V2O5 (Pnma)
functional: r²SCAN+rVV10
static dielectric constant: 14.8
experiment: V2O5 (Pmmn): static permittivity = 13.84

Li2TiWO6 (R3)
functional: r2SCAN meta-GGA
static dielectric constant: 36.7

CuMg₂SbS₄ (#160)
functional: r²SCAN+rVV10
static dielectric constant: 37.1

KLaPdO₃ (#12)
functional: r²SCAN+rVV10
static dielectric constant: 13.2

Ca₃In₂N₄ (#58)
functional: r2SCAN meta-GGA
static dielectric constant: 37.1

Cs₂W₂O₇ (#164)
functional: r2SCAN meta-GGA
static dielectric constant: 5.1

ZrO₂ (#113)
functional: r2SCAN meta-GGA
static dielectric constant: 25.0
experiment: ZrO2 (phase not stated): static permittivity = 25

Li2TaSbO6 (P2/c)
functional: r2SCAN meta-GGA
static dielectric constant: 23.6

RbIBr₂ (#11)
functional: r²SCAN+rVV10
static dielectric constant: 9.1

Ti₂O₃(CNO)₂ (#2)
functional: r²SCAN+rVV10
static dielectric constant: 22.6

LiCaYN₂ (#156)
functional: r²SCAN+rVV10
static dielectric constant: 22.0

NaAuTe (#62)
functional: r²SCAN+rVV10
static dielectric constant: 13.2

SbBO3 (P21/c)
functional: DFT (PBEsol)
static dielectric constant: 26.5

NbO₂F (#9)
functional: r²SCAN+rVV10
static dielectric constant: 43.7
experiment: NbO2F (alloy, Pm-3m): static permittivity = 80 (film, impedance analyser)

Cu₂CdSiSe₄ (#31)
functional: r²SCAN+rVV10
static dielectric constant: 10.5

YO(IO₃) (#29)
functional: r2SCAN meta-GGA
static dielectric constant: 13.3

KCN₂H (#8)
functional: r2SCAN meta-GGA
static dielectric constant: 5.9

Ti(SeO3)(SeO4) (P3)
functional: r²SCAN+rVV10
static dielectric constant: 15.3

CsLuF₄ (#63)
functional: r2SCAN meta-GGA
static dielectric constant: 6.3

KCN (#44)
functional: r2SCAN meta-GGA
static dielectric constant: 4.4
experiment: KCN (cubic, Fm-3m): static permittivity = 6.2 (at 2 MHz)

kesterite Ag2ZnGeS4 (I-4)
functional: r2SCAN meta-GGA
static dielectric constant: 9.2

CsBF₄ (#141)
functional: r2SCAN meta-GGA
static dielectric constant: 4.6

ZrV2O7 (Pnnm)
functional: r2SCAN meta-GGA
static dielectric constant: 15.8
experiment: ZrV2O7 (Pa-3): static permittivity = 15.8 (298 K, above 10 MHz, ceramic with some porosity)

KSc(SO₄)₂ (#12)
functional: r2SCAN meta-GGA
static dielectric constant: 7.4